Computed values

PbI2 (space group Cmc21)
functional: DD-r2SCANH
calculated bandgap: 3.41 eV
experiment: PbI2 (hexagonal, P-3m1): band gap 2.32 eV (298 K)

LiCuSc2S4 (space group I-42m, No. 121), at the lattice parameters of LiCuSc2Se4
functional: mBJ
calculated bandgap: 1.61 eV

Zr3Ir2In3 (space group P-62m)
functional: HISS
calculated bandgap: 0.00 eV

InAlSb2 (space group R3m, No. 160)
functional: HLE17
calculated bandgap: 0.33 eV

Rb2HgSe2 (space group I4/mmm, No. 139)
functional: HSE
calculated bandgap: 2.58 eV

zinc cyanamide (space group R-3m, No. 166)
functional: HSE
calculated bandgap: 3.46 eV
experiment: ZnCN2 (I-42d): band gap 4.32 eV (indirect gap)

orthorhombic tridymite (silicon dioxide) (space group C2221, No. 20), (100)-plane biaxial strain: +2%
functional: TASK
calculated bandgap: 8.50 eV
experiment: unstrained SiO2 (phase not stated): band gap 9.0 eV (300 K)

Al3B2N5 (space group R3m, No. 160)
functional: vdW-DF2
calculated bandgap: 3.61 eV

B2 CoAl (space group Pm-3m)
functional: HSE03
calculated bandgap: 0.00 eV
experiment: band gap 0 eV (metallic, no gap)

InB3N4 (space group Pm, No. 6)
functional: MGGAC
calculated bandgap: 0.53 eV

tausonite (STO)
functional: HSE
calculated bandgap: 3.33 eV
experiment: band gap 3.2 eV (bulk)

LiIrO2 (space group P-3m1, No. 164)
functional: TPSSh
calculated bandgap: 2.77 eV